Simulation summary

Within vdW-DF, ZrSn₂S₆ [R3̄] is found to have a frequency of the lowest Γ-point optical mode (negative values denote imaginary frequencies) of -53.10 cm^-1. Within r2SCAN meta-GGA, lithium monouranate (Li₂UO₄) [I4/mmm] is found to have a V/N of 13.9 Å³ per atom. When Li2UO4 (Pnma) is measured, the volume is 11.73 Å³/atom (diffraction). SrAsH [P2₁/m] (biaxially strained by +1.6% in the (010) plane, cell otherwise fixed) was studied in HSE06 hybrid DFT, where its calculated lowest direct band-gap energy E_dir equals 1.447 eV, its strain energy per atom equals 2.804 meV atom⁻¹ and its average of the two in-plane principal stresses (tension taken as positive) equals 1.210 GPa. Within PET-OMat-S (machine-learned potential), MgCd3S2Se2 [R3m] (at 1.5 GPa) is found to have a V/N of 26.4 Å³ per atom. sperrylite (platinum diarsenide) was studied in r2SCAN meta-GGA, where its unit-cell parameter a equals 6.009 angstrom, its crystallographic density D_x equals 10.56 g/cm³ and its mean distance to the closest neighbouring atom equals 2.447 angstrom. Measurements on PtAs2 (Pa-3) find a = 5.966 Å (pyrite) and a density of 10.5 g/cm³ (sperrylite). La₂AlSi [Pmc2₁] was studied in MACE-MPA-0 (machine-learned potential), where its formation enthalpy equals -0.59 eV atom⁻¹. Within DFT (PBEsol), ordered Zn₀.₅Hg₀.₅Se [P3m1] (remark: without LO-TO splitting) is found to have a highest phonon wavenumber at q = 0 (without LO–TO splitting) of 222 cm^-1. Within PET-MAD-S 1.6 (machine-learned potential), IrPdCuGa [F4̄3m] (+1% isotropic strain within the (001) plane) is found to have a V/N of 13.4 Å³ per atom. KInC₂O₆ [R3̄] (-0.8% isotropic strain within the (0001) plane) was studied in DFT (PBEsol), where its strain energy per atom equals 0.590 meV atom⁻¹ and its average of the two in-plane principal stresses (tension taken as positive) equals -0.897 GPa. Cs₂NaLiMn₂Te₄ [C222] was studied in r2SCAN+rVV10 (remark: not the ground state), where its formation enthalpy equals -1.04 eV atom⁻¹. HfPt₃S₈ [P3̄m1] (-3% isotropic strain within the (0001) plane) was studied in GLLB-SC, where its calculated band-gap energy equals 1.00 eV. NaLa₂C₃O₉F [P6̄m2] was studied in r2SCAN+D3(BJ) (remark: doubtful), where its harmonic mean of the directional hole effective masses equals 1.966 m₀. Pt₃Ag [Cmmm] was studied in DFT (PBEsol) (remark: without LO-TO splitting), where its highest phonon wavenumber at q = 0 (without LO–TO splitting) equals 216 cm^-1. Within DFT (PBEsol), Sr₂ZnO₂I₂ [C2/m] is found to have a frequency of the lowest Γ-point optical mode (negative values denote imaginary frequencies) of 53.22 cm^-1, a mean clamped-ion dielectric constant of 4.491, an average lattice thermal conductivity at 300 K of 1.675 W/m·K, a direction-averaged lattice contribution to the thermal conductivity at 300 K with every element isotopically pure of 1.681 W/m·K and an isotropically averaged refractive index n(λ → ∞) of 2.119. Within MACE-MPA-0 (machine-learned potential), Hg4MgS4Se [R3m] is found to have a frequency of the lowest Γ-point optical mode (negative values denote imaginary frequencies) of 19.85 cm^-1. WMo₂S₄Te₂ [Cm] was studied in rVV10, where its shortest bond length from S to its first coordination sphere equals 2.417 angstrom and its distance from S to its farthest first-shell neighbor equals 2.459 angstrom.